DFT results

Crystal	Symmetry	Functional	Remark	Result	measured
NaYB12	Fm-3m	r2SCAN meta-GGA	-	Bader partial charge averaged over Na sites 0.89 e; Bader partial charge averaged over Y sites 2.12 e; Bader partial charge averaged over B sites -0.25 e	-
Pd3CuTe	P2_1/m	r2SCAN meta-GGA	-	CIELAB lightness L* 78; colour parameter a* 1; CIE b* 4; CIELAB chroma C* 4	-
Zr3PdZn2	P4/mmm	r2SCAN meta-GGA	-	Bader partial charge averaged over Zr sites 1.23 e; Bader partial charge averaged over Pd sites -1.53 e; Bader partial charge averaged over Zn sites -1.08 e	-
TiFeP	P2_1/m	r2SCAN meta-GGA	-	μ_0M 0.15 T; spin polarisation P(E_F) -25 %	-
Sc6SiBi2	P-62m	r2SCAN meta-GGA	-	scandium 3d density of states at the Fermi energy per eV per scandium atom 1.00; silicon 3p density of states at the Fermi energy per eV per silicon atom 0.083; bismuth 6s density of states at the Fermi energy per eV per bismuth atom 0.003; bismuth 6p density of states at the Fermi energy per eV per bismuth atom 0.078	-
NdTbCu2O2Te2	P4mm	r2SCAN meta-GGA	-	in-plane (ab) electron effective mass 2.6 m₀; electron mass parallel to the c-axis 0.60 m₀	-
Y4N3S	P6_3/mmc	r2SCAN meta-GGA	-	mean atomic volume 16 Å³/atom	-
Y2TaPt4Ga3	P-4m2	r2SCAN meta-GGA	-	ħω_p 2.71 eV; rms electron group velocity at E_F 2.77 ×10⁵ m/s; product of electrical resistivity ρ and carrier mean free path λ 21.1 ×10⁻¹⁶ Ω m²; smallest principal plasma frequency 1.69 eV; maximum Drude plasma frequency 3.10 eV; electrical resistivity times electron mean free path (ρ·λ) for transport along the best axis 16.3 ×10⁻¹⁶ Ω m²	-
KAu2SbS4	I222	r2SCAN+rVV10 shifted to the HSE06 gap	-	refractive index n_a at 589 nm 2.92; refractive index n along [010] at λ = 589 nm 2.86; refractive index n in the crystallographic c direction at λ = 589 nm 2.61	-
Ir	R-3m	r2SCAN meta-GGA	metallic, and in good metals electrons carry most of the heat	κ_el at 300 K from the Wiedemann–Franz relation 77 W/(m·K); B/G 2.00; v_l 5.29 km/s; transverse acoustic velocity 2.90 km/s; average sound velocity 3.23 km/s; Debye temperature 397 K; κ_min 1.0 W/(m·K)	Ir (A1, Fm-3m): Debye temperature = 425 K; Ir (Fm-3m): longitudinal speed of sound = 5.32 km/s (polycrystal), transverse speed of sound = 3042 m/s (polycrystal, 293 K)
MnFeAs	P-62m	r2SCAN meta-GGA	-	real part of the dielectric function at 633 nm 1.8; absorptive part ε_2 of the complex permittivity for 633 nm light 17	-
Cs3Na2ZnF9	P-3m1	r2SCAN meta-GGA	-	net magnetization 0.1 Bohr magnetons per atom	-
Ba2Mg6Zn3	P-62m	r2SCAN meta-GGA	-	barium 5d density of states at the Fermi energy per eV per barium atom 1.85; zinc 3d density of states at the Fermi energy per eV per zinc atom 0.006	-
Rb3Au3As2	R-3m	r2SCAN+SOC	-	valence-band spin-splitting energy 0.00 meV; linear-in-k valence-band spin-splitting parameter 0.00 eV Å; CB spin splitting 0.00 meV; conduction-band spin-splitting coefficient α 0.00 eV Å	-
Mg2ZrZn	Pmmm	r2SCAN meta-GGA	-	CIELAB lightness L* 74; colour parameter a* 4; CIE b* 4; CIELAB chroma C* 6	-
SrCaLa2In4	R-3m	r2SCAN meta-GGA	-	average imaginary part of the interband relative permittivity (800–2500 nm) 21	-
BaLaCuO3	Cmcm	r2SCAN meta-GGA	-	a-axis electron effective mass 0.76 m₀; electron mass parallel to the c-axis 2.0 m₀	-
half-Heusler MgAuSn	F-43m	r2SCAN meta-GGA	metallic, and in good metals electrons carry most of the heat	κ_el at 300 K from the Wiedemann–Franz relation 99 W/(m·K); B/G 2.64; v_l 3.76 km/s; transverse acoustic velocity 1.89 km/s; average sound velocity 2.12 km/s; Debye temperature 224 K; κ_min 0.53 W/(m·K)	-
CaLa2ScSe4	P2/m	r2SCAN+rVV10	-	optical absorption per unit volume of a small spherical particle in water between 400 and 700 nm 17 μm²/μm³; optical absorption per unit volume of a small spherical particle in water between 700 and 1350 nm 29 μm²/μm³	-
KTlCl4	I41/a	r2SCAN+rVV10	-	incompressibility 18 GPa	-
InSiSe3	C2/m	r2SCAN+rVV10	-	effective mass of holes in the b direction 0.53 m₀; hole effective mass at 3 degrees from the direction perpendicular to the bc plane 0.80 m₀; m* of holes at 3° from the c-axis 4.6 m₀	-
Ba2Pd2Au	Immm	r2SCAN meta-GGA	-	resistivity–mean free path product along the worst axis 47.1 ×10⁻¹⁶ Ω m²	-
Pb2HfTiO6	I4mm	r2SCAN meta-GGA	-	d_NN(Ti–O) 1.82 Å; d_NN(Hf–O) 1.94 Å; d_NN(Pb–O) 2.55 Å	-
cubic Cr3B7O13I boracite	-	r2SCAN+U	-	incompressibility 166 GPa	-